{"compound": "NaNi4F13", "space_group": "I-4", "method": "PBE+U", "heat of formation [eV/atom]": -1.9}
{"compound": "YGaAl2N4", "space_group": "C2/m", "system": "+1% strain applied along the [100] axis", "method": "PET-MAD-S 1.6 (machine-learned potential)", "E_strain [meV/atom]": 1.263, "uniaxial stress (+ tensile, − compressive) [GPa]": 3.995}
{"compound": "SmPr2Ni4Sn4", "space_group": "Immm", "method": "PBE", "heat of formation [eV/atom]": -0.5}
{"compound": "BaLaAl2Ge2", "space_group": "Pmm2", "method": "PET-MAD-S 1.6 (machine-learned potential)", "compression modulus [GPa]": 57}
{"compound": "scheelite strontium tungstate", "space_group": "I41/a", "method": "PBE0@PBE", "calculated Eg [eV]": 7.0}
{"compound": "In2GaAlP4", "space_group": "R3m", "method": "LDA", "atomic volume [A^3/atom]": 23}
{"compound": "WC-type vanadium mononitride", "space_group": "P-6m2", "system": "pressurized to 9 GPa", "method": "PBE", "remark": "doubtful: it includes the strain energy of another functional's geometry", "enthalpy difference with respect to the B1 phase [meV/atom]": -200.8}
{"compound": "RuCo3PtSi10", "space_group": "Imm2", "method": "PBEsol", "atomic volume [A^3/atom]": 14}
{"compound": "hexagonal close-packed rhenium", "method": "EAM (force field)", "atomic volume [A^3/atom]": 15, "measured": "volume = 14.71 Å³/atom (diffraction)"}
{"compound": "Pb3HfNb2O9", "space_group": "Cmmm", "system": "-2.4% (001) biaxial strain", "method": "r²SCAN", "remark": "doubtful", "E_strain [meV/atom]": 20.91}
{"compound": "NiSe", "space_group": "P63mc", "method": "PET-OMAD-S (machine-learned potential)", "lowest ω_opt(Γ) (< 0 if imaginary) [cm-1]": 58.96}
{"compound": "rock-salt lithium fluoride", "system": "+1% (001) biaxial strain, out-of-plane dimension fixed", "method": "RPBE+D3", "static dielectric constant ε0": 14, "measured": "unstrained LiF (Fm-3m): static permittivity = 9.01 (tabulated)"}
{"compound": "wurtzite magnesia", "space_group": "P63mc", "system": "-3% (11-20) biaxial strain", "method": "vdW-DF", "lowest ω_opt(Γ) (< 0 if imaginary) [cm-1]": 193.2}
{"compound": "NaLi5Bi2", "space_group": "P3m1", "method": "r²SCAN", "remark": "without LO-TO splitting", "highest Γ-point phonon frequency [cm-1]": 366}
{"compound": "Ru2Rh3Co3", "space_group": "P3m1", "system": "+3% (0001) biaxial strain, out-of-plane dimension fixed", "method": "PBEsol", "average nearest-neighbour interatomic distance [Å]": 2.582, "smallest first-neighbour distance of cobalt [Å]": 2.559, "distance from cobalt to the furthest atom in its first coordination sphere [Å]": 2.714}
{"compound": "AuGa2", "space_group": "Fm-3m", "method": "PBE", "C44 [GPa]": 21.76}